DFT results

* BaZr₄N₆ (space group No. 63): r²SCAN density 6.35 g/cm3, energy relative to competing phases 13 meV per atom, cohesive energy of the solid 6.55 eV per atom
* EuPt₂Si₂ (space group No. 139): r²SCAN density 11.16 g/cm3, energy relative to competing phases 73 meV per atom, cohesive energy of the solid 5.57 eV per atom, electronic DOS g(EF) 0.67 per eV per atom
* MgBeAl₂Si₂N₆ (space group No. 7): HSE calculated direct band gap 6.28 eV
* Tm₃GaO₆ (space group No. 36): HSE (remark: 4f levels left out) calculated band gap Eg 5.31 eV
* MoAlB MAB phase: r²SCAN incompressibility 225 GPa; vs expt.: bulk modulus = 232.9 GPa (layered orthorhombic MoAlB, ceramic, 300 K, resonant ultrasound spectroscopy)
* SmAgTe₂ (space group No. 113): r²SCAN+rVV10 formation enthalpy -1.08 eV per atom
* ordered Hf₀.₅Ti₀.₅C (space group No. 166): r²SCAN G 189 GPa, Young's modulus (Y) 453 GPa
* CaWB4 (space group Cmmm): r²SCAN G 179 GPa, Young's modulus (Y) 416 GPa